{"formula": "Hf3Ir5Cu", "sg": "P-62m", "xc": "r²SCAN", "net moment [μB per atom]": 0.0}
{"formula": "V2SiS", "sg": "P-6m2", "xc": "PBE", "volume [Å³ per atom]": 13}
{"formula": "AlSb2Te2Br5", "sg": "P-1", "xc": "r²SCAN+D4", "lattice energy [kJ/mol]": 220.3}
{"formula": "CaSnN2", "sg": "R-3m", "xc": "r²SCANh", "calculated band gap [eV]": 2.9, "experiment": "band gap 2.3 eV (UV-vis diffuse reflectance)"}
{"formula": "CaCN2", "sg": "R-3m", "xc": "HSE06", "energy of formation [eV per atom]": -0.9, "experiment": "formation enthalpy -84 kcal/mol, or -0.911 eV/atom (298 K)"}
{"formula": "Ca2NiSbO6", "sg": "P-1", "case": "double counting: following, kelvin: 600", "xc": "PBEsol+DMFT at 600 K, paramagnetic", "gap of the paramagnet by DMFT [eV]": 0.3, "paramagnet's largest lasting local moment along one axis by DMFT [μB]": 1.0, "largest instantaneous local moment along one axis by DMFT [μB]": 1.36}
{"formula": "NdFeO3", "sg": "Pnma", "xc": "r²SCAN+U", "largest altermagnetic splitting [eV]": 0.07, "mean altermagnetic splitting [eV]": 0.010, "lead of the best altermagnetic order over the best other [meV per magnetic atom]": 32.1}
{"formula": "La2CuAuSe4", "sg": "P21212", "xc": "r²SCAN+rVV10", "volume [Å³ per atom]": 24}
{"formula": "Mg(OH)2", "sg": "P41212", "xc": "r²SCAN+D3", "calculated least direct gap [eV]": 5.96}
{"formula": "spinel Lu2CdSe4", "case": "gap: HSE06, wavelength: 589, thickness: 500", "xc": "r²SCAN+rVV10 with independent particles and HSE06's gap, where absorption reaches 1 per μm", "photon energy at which absorption reaches 1 per μm [eV]": 1.65}
{"formula": "TlCa2AsTe4", "sg": "Cm", "xc": "r²SCAN", "volume [Å³ per atom]": 32}
{"formula": "chalcopyrite CuGaS2", "xc": "r²SCAN", "energy of formation [eV per atom]": -0.7}
{"formula": "CuTeCl6", "sg": "C2", "xc": "r²SCAN", "largest atomic moment [μB]": 0.58, "magnetisation [T]": 0.00, "lead of parallel spins over the best other order [meV per magnetic atom]": -1}
{"formula": "LaPtAl2Si", "sg": "I4mm", "xc": "PBE", "volume [Å³ per atom]": 20}
{"formula": "ZnMo3Se4", "sg": "P1", "xc": "r²SCAN", "energy of formation [eV per atom]": -0.6}
{"formula": "GePH2", "sg": "I41", "xc": "HSE06", "calculated least direct gap [eV]": 3.91}
{"formula": "Cr3Ru3SiP2", "sg": "P-62m", "xc": "PBE", "net moment [μB per atom]": 0.0}
{"formula": "inverse spinel MgGa2O4", "sg": "Imma", "xc": "r²SCAN", "energy of formation [eV per atom]": -2.4}
{"formula": "LiAlSbI7", "sg": "P21", "xc": "HSE06", "calculated least direct gap [eV]": 2.79}
{"formula": "FeWCl5", "sg": "C2/m", "xc": "r²SCAN+U+rVV10", "volume [Å³ per atom]": 23, "experiment": "FeWCl5 (C2/c): volume 22.21 Å³/atom (298 K, diffraction)"}
{"formula": "ThNi", "sg": "Pnma", "xc": "r²SCAN", "energy of formation [eV per atom]": -0.3}
{"formula": "C7H8S2", "sg": "P1", "xc": "r²SCAN+D4", "volume [Å³ per atom]": 11}
{"formula": "CrV3O8", "sg": "Cm", "xc": "r²SCAN+U", "largest atomic moment [μB]": 2.33, "magnetisation [T]": 0.49, "size of the spin polarisation at Fermi level [%]": 100, "lead of parallel spins over the best other order [meV per magnetic atom]": 6}
{"formula": "SrV2O6", "sg": "C2/m", "case": "no spin", "xc": "r²SCAN+rVV10", "shear modulus [GPa]": 29.2, "Young's modulus [GPa]": 74.5}